- Sc3Ti6N8 (P-31m): r²SCAN compression modulus 231 GPa
- BiSbTe3 (P3m1): r2SCAN+rVV10 compression modulus 29 GPa
- MnInCr4Se8 (F-43m): r²SCAN compression modulus 69 GPa
- Pb2BiTe3I (R3m): r2SCAN+rVV10 compression modulus 26 GPa
- Gd5Sc3O12 (R-3): r²SCAN compression modulus 154 GPa
- SrBe3O4 (P-62c): r²SCAN compression modulus 148 GPa
- Fe5SiB2 (I4/mcm): r²SCAN compression modulus 205 GPa
- Ag3Mg2AsO6 (C2/m): r²SCAN compression modulus 133 GPa
- TcGaAl (P3_212): r2SCAN+rVV10 compression modulus 181 GPa
- HfTi2Al2N2 (P-3m1): r²SCAN compression modulus 159 GPa
- GaTaW11Se6S18 (P63/mcm): r2SCAN+rVV10 compression modulus 43 GPa
- CoThN (P42/mmc): r²SCAN compression modulus 164 GPa
- TiTa11WSi3B14 (Pmmn): r²SCAN compression modulus 285 GPa
- ordered Ta0.5Nb0.5C (P4/nmm): r²SCAN compression modulus 326 GPa
- high-temperature yttrium borate (C2/c): r²SCAN compression modulus 123 GPa [expt.: bulk modulus 164 GPa (monoclinic pseudo-vaterite, high-pressure powder XRD)]
- Nd3Fe5O12 (Ia-3d): r2SCAN+U compression modulus 160 GPa